Calculated properties

DFT-PBEsol run on tetragonal PbLi4Se2I2 in P4/mmm finished: lattice constant a = 4.653 Å, lattice constant c = 11.30 Å
DFT (r2SCAN) run on trigonal AlSrGeH in P3m1 finished: lattice constant a = 4.240 Å, lattice constant c = 4.992 Å, density = 4.023 g/cm³, mean distance to the nearest neighbour = 2.118 Å, mean distance from Sr to its 3 nearest neighbours = 2.510 Å; vs experimental value: a = 4.244 Å (powder diffraction)
DFT-PBEsol run on tetragonal Ni2ThGe2 in I4/mmm, under +0.75% of biaxial strain in the (001) plane (on the ordered crystal's own axes) finished: lattice constant a = 4.165 Å, lattice constant c = 9.523 Å; vs experimental value: unstrained Ni2ThGe2 (I4/mmm): a = 4.161, c = 9.677 Å (X-ray powder diffraction)
DFT (r2SCAN) run on monoclinic SnGeSiN4 in Pm finished: lattice constant a = 8.132 Å, lattice constant b = 3.120 Å, lattice constant c = 8.201 Å
DFT-PBEsol run on orthorhombic BaSiN2 in Cmce finished: lattice constant a = 5.607 Å, lattice constant b = 11.35 Å, lattice constant c = 7.565 Å, density = 5.338 g/cm³, mean distance to the nearest neighbour = 1.998 Å, shortest distance between two atoms = 1.722 Å; vs experimental value: a = 5.605, b = 11.361, c = 7.585 Å (150 K, X-ray diffraction, on the paper's own axes)
DFT-PBEsol run on rhombohedral Ba3Mn2O8 (barium hypomanganate) in R-3m, Fe(Mn), 1 in 4 finished: lattice constant a = 5.652 Å, lattice constant c = 21.29 Å, mean distance from the doped site to its 4 nearest neighbours = 1.717 Å, change in volume per atom = -0.028 %
DFT-PBE run on tetragonal Ni2CaAs2 in I4/mmm finished: lattice constant a = 4.102 Å, lattice constant c = 10.01 Å, density = 6.060 g/cm³, mean distance to the nearest neighbour = 2.531 Å, shortest distance between two atoms = 2.367 Å; vs experimental value: a = 4.055, c = 9.921 Å (collapsed-tetragonal ThCr2Si2-type, single crystal, 300 K, single-crystal XRD)
DFT-PBEsol run on tetragonal InScLi2O4 in I-4m2 finished: lattice constant a = 4.244 Å, lattice constant c = 9.300 Å, density = 4.712 g/cm³, mean distance to the nearest neighbour = 2.123 Å, shortest distance between two atoms = 2.115 Å
DFT-PBEsol run on Ga5As2Sb3 in Cm, Sn substituting for Sb (site 2 of 3), 1 in 9 finished: lattice constant a = 7.277 Å, lattice constant b = 4.226 Å, lattice constant c = 17.32 Å, mean distance from the doped site to its 4 nearest neighbours = 2.585 Å, change in volume per atom = -0.140 %
DFT-PBEsol run on VWS4, sheet finished: lattice constant a = 3.143 Å, lattice constant b = 5.456 Å, mean distance to the nearest neighbour = 2.348 Å, height between the outermost atoms = 3.043 Å, mean distance from S to its 3 nearest neighbours = 2.363 Å
DFT-PBEsol run on double perovskite strontium nickel molybdate in I4/m, Cu(Ni), 1 in 4 finished: lattice constant a = 5.473 Å, lattice constant c = 7.948 Å, mean distance from the doped site to its 6 nearest neighbours = 2.044 Å, change in volume per atom = 0.354 %
DFT-PBEsol run on monoclinic Sn2CuAg5 in P2_1/m, Bi(Sn) (next to 11 Ag and 1 Cu), 25% Bi finished: lattice constant a = 5.994 Å, lattice constant b = 4.679 Å, lattice constant c = 10.21 Å, mean distance from the doped site to its 12 nearest neighbours = 3.008 Å, change in volume per atom = 2.409 %